Calculated properties

## CdAu5Ag2 in Immm
HSE12s results
volume per atom: 17.9 Å3/atom

## 2H-niobium diselenide
DFT (LDA) results
volume per atom: 20.8 Å3/atom
expt.: volume 21.44 Å³/atom (diffraction)

## La2In2SiGe3 in P3m1
DFT-PBEsol results
volume per atom: 23.9 Å3/atom

## Ge2Si3 in R-3m
r2SCAN+rVV10 results
volume per atom: 20.9 Å3/atom